Computed values

As measured, PbIr (P63/mmc) has a volume of 19.21 Å³/atom (diffraction). With HSE, we obtain for PbIr [P63/mmc, hexagonal] a volume of 20.7 Å³ per atom.

In the lab, TiN (Fm-3m) shows a volume of 9.49 Å³/atom (diffraction). Calculations on TiN [R3m, rhombohedral] with SCAN yield a volume of 9.6 Å³ per atom.

Calculations on Cd4MgSe2Te3 [R3m, rhombohedral] (at 2 GPa) with LDA yield a volume of 29.8 Å³ per atom.

With r2SCAN-L, we obtain for Zn3HgSe4 [P-43m, cubic] a volume of 24.6 Å³ per atom.

Calculations on PdNi2In [P4/mmm] with BLYP yield a volume of 15.2 Å³ per atom.

Calculations on SnGe2SiS8 [P-4, tetragonal] with HISS yield a volume of 24.6 Å³ per atom.

Calculations on WTaC2 [Pmm2] with HSE yield a volume of 10.8 Å³ per atom.

With GFN1-xTB (tight binding), we obtain for GaIn4P4As [I-4m2, tetragonal] (at 2 GPa) a volume of 25.1 Å³ per atom.

Calculations on TiTaW2 [F-43m] with LDA yield a volume of 15.6 Å³ per atom.

Calculations on PtNiMo2Ti8 [I4/mmm, tetragonal] (+0.75% biaxial strain in the (100) plane) with EAM (force field) yield a volume of 16.6 Å³ per atom.

With r²SCAN, we obtain for SnAl2GeSe3S [Cm, monoclinic] a volume of 24.3 Å³ per atom.

Calculations on Al3Ni [Pmmm, orthorhombic] with GGA-PBEsol yield a volume of 13.8 Å³ per atom.